Computed values

At the DFT-r2SCAN level, delta′-niobium nitride shows an average volume per atom of 10.9 Å3/atom. Experimentally, it has a volume of 10.55 Å³/atom (diffraction).

According to GFN1-xTB (tight binding), SnSi2 (I4/mmm) (-1.5% (110) biaxial strain) has a strain energy per atom of 4.714 meV atom⁻¹ and an average in-plane stress (σxx + σyy)/2 (tensile > 0) of -3.766 GPa.